(C8H6O4)(C4H4N2) (P-1): theory against experiment

Volume
- calculated, r2SCAN+D3(BJ): 9.23 Å³/atom
- calculated, rVV10: 9.32 Å³/atom
- calculated, HSE06+D3: 9.57 Å³/atom
- calculated, r2SCAN+rVV10: 9.08 Å³/atom
- expt.: 9.91 Å³/atom (295 K, diffraction)
- expt.: 9.83 Å³/atom (293 K, diffraction)